magnesium sulfide (P42/mnm, tetragonal) by PET-OMat-S+D3(BJ) (machine-learned potential) → volume per atom 23.1 Å^3/atom; vs experiment: MgS (Fm-3m): volume 17.61 Å³/atom (diffraction)
YSi2NbO8 (I-4, tetragonal) by r2SCAN+rVV10 (remark: doubtful) → conduction-band effective mass 5.73 m_0
Pb2ZnS3 (C2/m, monoclinic) by r²SCAN → E_form -0.63 eV per atom
Si3GeC6 (Cm, monoclinic), +0.75% biaxial strain in the (100) plane by GGA-PBEsol → min. optical phonon freq. at Γ (imag. as negative) 157.6 1/cm
Zr2PdH2 (I4/mmm, tetragonal) by HISS (remark: doubtful: it relaxed to a cell whose proportions differ from the given one's by over 8%) → density of electronic states g(E) within roughly 0.2 eV on either side of the Fermi level 0.425 states/eV per atom
BaLaAu2Sn2 (P-3m1, trigonal) by MACE-MPA-0 (machine-learned potential) → GH 21.32 GPa, Young's modulus (Voigt–Reuss–Hill average) 54.46 GPa, elastic constant C11 100.3 GPa, elastic constant C12 35.75 GPa, elastic constant C13 32.40 GPa, elastic constant C33 33.26 GPa
FeAgO4 (I-4, tetragonal), on the lattice of RuAgO4 by GGA-PBEsol → avg. NN distance rNN 1.716 Å
MgLiVO4 (Cmcm, orthorhombic), at 10 GPa by GGA-PBEsol → volume per atom 9.8 Å^3/atom; vs experiment: MgLiVO4 (Cmcm) at ambient pressure: volume 10.80 Å³/atom (293 K, diffraction)